Simulation summary

SrAg2GaSn (010) in Imm2, 4.5 Å thick / vdW-DF3-opt2 (remark: doubtful: it includes the strain energy of another functional's geometry) / γ_surf 0.85 J m⁻²
HfZrCo2Ni2Zn2 in P-4m2 / r²SCAN+rVV10 / mean density of states in a window of roughly ±0.4 eV centred on EF 0.681 states/eV per atom / energy of mixing ΔE_mix (reference states: ZrCoNiZn and HfCoNiZn, both in space group F-43m) 0.518 meV per atom
uranium trisilicide in Pm-3m / TM / mean density of states in a window of roughly ±0.4 eV centred on EF 0.773 states/eV per atom
KAuC2 (110) in P4/mmm, 9.0 Å thick / optB88-vdW / ionisation energy 5.12 eV
Mn2CoGa in F-43m, substitutional Pt impurity at the Co site, 1 of 8 replaced / PBEsol (remark: doubtful) / mean density of states in a window of roughly ±0.4 eV centred on EF 0.579 states/eV per atom / spin polarization P close to the Fermi level 48.81 % / net spin magnetic moment per cell 17.05 μ_B / largest local spin magnetic moment μ_spin 2.644 μ_B
Pd8AuZn2 in C2/m / PBEsol / mean density of states in a window of roughly ±0.4 eV centred on EF 0.844 states/eV per atom
Zr6RuBi2 in P31m, neutral Bi vacancy defect, supercell of 27 atoms / optB86b-vdW / mean density of states in a window of roughly ±0.4 eV centred on EF 1.052 states/eV per atom
CuFeCoSnGe in Pmma / vdW-DF2 / mean density of states in a window of roughly ±0.4 eV centred on EF 0.832 states/eV per atom / spin polarization P close to the Fermi level -15.02 % / largest local spin magnetic moment μ_spin 1.688 μ_B
Sr2PAt in R-3m, substitutional S impurity at the P site, 1 of 7 replaced / mBEEF (remark: doubtful: it includes the strain energy of another functional's geometry) / substitution energy -0.77 eV
AgSAsO in P2_1, neutral Ag vacancy defect (site 2 of 2), pure-element reservoirs, 32-atom supercell / PBEsol / formation energy E_f 0.75 eV
Au3Al3Se5S in Cm / PBEsol / calculated electronic band gap 1.08 eV
ScRuCo2C in P4/mmm / r2SCAN / aggregate shear-wave velocity VS 3.676 km s⁻¹ / Debye temperature ΘD from the average sound velocity 534.2 K
La3GeS2 in P-3m1 / r2SCAN / mean density of states in a window of roughly ±0.2 eV centred on EF 0.393 states/eV per atom
Hf3Si2 in P4/mbm / r²SCAN+SOC (remark: doubtful: it includes the strain energy of another functional's geometry) / heat of formation -0.84 eV per atom
P in P-3m1, sheet, 2 layers / r²SCAN+D3(BJ) / calculated electronic band gap 1.41 eV; vs experiment: P (black phosphorus, 2 layers, Cmce): optical gap 1.09 eV (few layers, 2 layers, 300 K, photoluminescence)
delafossite AgInO2 in R-3m, Se substituting for In, 1 in 7 / r2SCAN / lattice parameter along the a axis 3.293 Å / c-axis length 19.13 Å / doped-site bond distance d_avg, averaged over the 6 nearest neighbours 2.113 Å / relative variation of the volume per atom 1.507 %